ThIr2 in Fd-3m by TPSS => DOS near E$_F$ (about ±0.4 eV) 0.831 states/eV per atom
WC-type tantalum carbide in #187 by PBE => DOS near E$_F$ (about ±0.2 eV) 0.839 states/eV per atom, mean carrier speed at the Fermi energy 3.632 10⁵ m/s
Mg$_2$PbS$_3$O$_{12}$ in #176, H$_\text{i}^{0}$, 36-atom host supercell by HSE06@PBE => calculated largest E$_g$ near the Fermi energy 4.647 eV, calculated HOMO-LUMO energy gap ΔE$_{HL}$ 4.647 eV, total magnetization of the cell 1 Bohr magnetons, max. atomic spin moment m$_s$ 0.261 Bohr magnetons
NbTa$_2$Si$_6$, slab model of the (001) surface, ~13 Å thick ({0001} of the parent hexagonal lattice), outermost Ta replaced by Mo by PBE => work function φ 4.4 eV
sillimanite (Al$_2$SiO$_5$), F$_\text{O}$ (next to 1 Si), 1 in every 20 substituted by r2SCAN => ΔE$_{sub}$ 4.3 eV
Cd$_4$SrBaAs$_4$ in #164, Ba$_\text{Cd}^{0}$ (site 1 of 2), supercell size: 30 atoms, reference: pure elements by r2SCAN => defect formation energy -0.3 eV
VTaH (010) in #8, d$_{slab}$ = 6.4 Å by PBE => DOS near E$_F$ (about ±0.2 eV) 0.951 states/eV per atom
tetragonal strontium hafnate (100) in #140, d$_{slab}$ = 5.7 Å by PBE => calculated bandgap 4.0 eV [lab value: bulk SrHfO3 (cubic perovskite, Pm-3m): band gap 6.1 eV]
Sc$_2$AsPO$_8$ in #119 by optB88-vdW => hole eff. mass (directional harmonic avg.) 2.774 m0, isotropic shear modulus μ (Hill approximation) 72.52 GPa, Hill-averaged Young's modulus 188.6 GPa, largest normal-mode wavenumber at the simulation cell's Brillouin-zone center 998.5 1/cm, E$_{mix}$ (ref. ScPO$_4$ and ScAsO$_4$, both I41/amd) 8.356 meV/atom, Hill-averaged Poisson ratio 0.300
ZnHgSTe in Pmm2, Sb substituting for Te, 1 in 8 by MACE-MPA-0+D3(BJ) (machine-learned potential) => ΔE$_{sub}$ 0.8 eV
D019 GaFe$_3$ (0001), d$_{slab}$ = 8.2 Å by PBEsol => average nearest-neighbor distance ⟨d$_{NN}$⟩ 2.469 Å, vertical distance between the film's topmost and bottommost nuclei 6.617 Å, minimum interatomic distance 2.437 Å
Zn$_2$MgO$_3$ in #36, V$_\text{O}^{0}$ (site 3 of 3), 24-atom host supercell by PBE+D3 => calculated largest E$_g$ near the Fermi energy 1.457 eV, calculated HOMO-LUMO energy gap ΔE$_{HL}$ 1.457 eV [lab value: Zn2MgO3 (alloy, P63mc): band gap 3.99 eV (film, optical transmission)]
3C-silicon carbide (110) in #216, 14.0 Å film with H-terminated surfaces by r2SCAN => EA 3.2 eV
2H-SnS2 in P-3m1, sheet, 3 layers by PBE0@PBE => IP 7.6 eV [lab value: SnS2 (P-3m1): ionisation energy 6.44 eV (single crystal, 300 K, slight surface contamination, possible band bending, XPS)]
Al$_2$GaB$_3$N$_6$ in #156, Si$_\text{B}$ (site 2 of 3), 1 in every 12 substituted by PBEsol (remark: doubtful: the moment doesn't fit the electron count, so bands are partly filled on this k-mesh) => total magnetization of the cell 0.520 Bohr magnetons, max. atomic spin moment m$_s$ 0.060 Bohr magnetons
TaWS$_4$ in #187 by r2SCAN => DOS near E$_F$ (about ±0.4 eV) 0.322 states/eV per atom